DFT results

RhY$_3$C$_4$ [Immm], (112) surface plane | r²SCAN+rVV10 | surface energy per unit area 1.4 J/m^2
Cd$_2$PdMg [P4/mmm] | GGA-PBEsol | volume 18 A^3/atom
KLa2Au4 [I4/mmm] | r²SCAN | magnetic moment 0.0 Bohr magnetons per atom
Th$_3$CN$_2$ [P$\bar{3}$m1], (01$\bar{1}$2) surface plane | the study of adsorption in HSE06 (starting from r²SCAN's structures) | E$_{ad}$ of H using HSE06 -0.60 eV | E$_{ad}$ of N using HSE06 -1.61 eV | hydrogen adsorption energy minus nitrogen adsorption energy with the HSE06 hybrid functional 1.01 eV
LaAuN2 [P2/m] | r²SCAN | magnetic moment 0.0 Bohr magnetons per atom
PrKSe$_2$ [R$\bar{3}$m], (10$\bar{1}$4) surface plane | r²SCAN+rVV10 | surface energy per unit area 0.5 J/m^2
tungsten sulfoselenide [C2/m] | HSE | calculated electronic band gap 1.5 eV [observed: WSeS (P3m1): optical gap 1.89 eV (film, 1 layer, 4 K, reflectance contrast and photoluminescence)]
Pt$_2$PdLa [R$\bar{3}$m], (10$\bar{1}$4) surface plane | GGA-PBEsol | work function φ 3.4 eV
MgGa3SnP5 [C2221] | r²SCAN | ρ 3.83 g/cm³ | energy relative to the most stable decomposition products 28 meV/atom | E$_{coh}$ per atom 3.50 eV atom⁻¹
Sn$_2$OsCoNb$_2$ [I$\bar{4}$2d], (110) surface plane | r²SCAN | surface energy per unit area 1.9 J/m^2
ZnBeRb$_2$P$_2$ [Pmma], (010) surface plane | r²SCAN | ionisation energy 2.8 eV
BaPd [P63/mmc], (10-12) surface | r²SCAN | work function φ 2.4 eV